Simulation summary

Crystal	Symmetry	Case	Theory	Remark	Result	expt.
ScPb2NbO6	Amm2	-	PBEsol	-	mean atomic volume 13.7 A^3/atom	-
V2TiMoS8	Pmm2	-	r²SCAN+D3(BJ)	-	compression modulus 53 GPa	-
C2HCl5	Pnma	at 1.5 GPa	r²SCAN+D3(BJ)	-	hole conductivity effective mass (directional harmonic mean) 2.714 m0	-
Ba2CuO2F	R-3m	-	r²SCAN+rVV10	-	calculated minimum direct energy gap 2.458 eV	-
GdAlH6	R-3m	-	WC	-	magnetic moment 0.88 μB/atom	-
RuTi2O6	P312	biaxial ε_∥ = -0.75%, (0001) plane	HSE06	-	magnetic moment 0.22 μB/atom	-
AuAg2Te2	C2/m	-	PET-OMat-S (machine-learned potential)	-	lowest q = 0 optical phonon frequency ν_opt (minus sign if imaginary) 16.06 cm-1	-
C12H12Te4	C2/m	at 4.5 GPa	HSE06+D3	-	mean atomic volume 11.1 A^3/atom	-
Hf2MnCo3	R-3m	-	PBEsol	doubtful	MCA energy (positive for easy-axis anisotropy) -0.255 meV atom⁻¹; MAE per unit volume (positive for easy-axis anisotropy) -3.104 MJ/m³	-
C6H3I3	P212121	at 1.5 GPa	r²SCAN+D3(BJ)	-	calculated minimum direct energy gap 3.044 eV	-
Pt2Cu3	I4/mmm	-	HSEsol	-	mean atomic volume 12.8 A^3/atom	-
NaBrF2	R-3m	-3.6% biaxial strain in the (0001) plane	HSE06	-	unit cell dimension a 3.651 Å; lattice parameter c 18.21 Å; calculated density 3.338 g/cm^3; mean distance to the closest neighbouring atom 2.073 Å; shortest Na nearest-neighbour distance 2.359 Å; longest Na bond length in the first coordination shell 2.359 Å	-
MgLa2MoO6	R-3	-	WC	-	calculated band-gap energy 0.00 eV	-
MoAlOF2	P4/mmm	lattice fixed to that of MoInOF2	r2SCAN	-	electronic density of states near the Fermi level (within about 0.2 eV) 0.554 states/eV per atom; spin polarisation in the vicinity of the Fermi level -46.81 %	-
NpSn3	P4/mmm	+1.5% biaxial strain in the (100) plane, other dimensions held	HSE06	-	magnetic moment 0.00 μB/atom	-
ordered CuSn0.5Si0.5P2	I-4	-	PBEsol	-	ΔH_f -0.08 eV/atom	-
CH3Cl3Sn	Pnma	at 1 GPa	HSE06+D3	-	mean atomic volume 18.8 A^3/atom	CH3Cl3Sn (Pnma) at ambient pressure: volume = 20.38 Å³/atom (293 K, diffraction)
SnPt2S3Se3	P3m1	-	rVV10	-	compression modulus 47 GPa	-
Ni7Sn	P-6m2	-	r2SCAN	-	electronic density of states near the Fermi level (within about 0.2 eV) 1.327 states/eV per atom; spin polarisation in the vicinity of the Fermi level -72.59 %; maximum local spin moment 0.850 μB	-
C20H13Br2As	P-1	-	rVV10	-	compression modulus 12 GPa	-
Ir8Ni3	C2/m	at 5 GPa	LDA	-	electronic density of states near the Fermi level (within about 0.4 eV) 1.177 states/eV per atom	-
ScPb	Pnma	-	LDA	doubtful: it includes the strain energy of another functional's geometry	ΔH_f -0.42 eV/atom	-
LiS	Fm-3m	-	BEEF-vdW	-	calculated band-gap energy 0.00 eV	-
Mn4CrSi3	I4/mcm	-	r2SCAN	doubtful	calculated band-gap energy 0.00 eV	-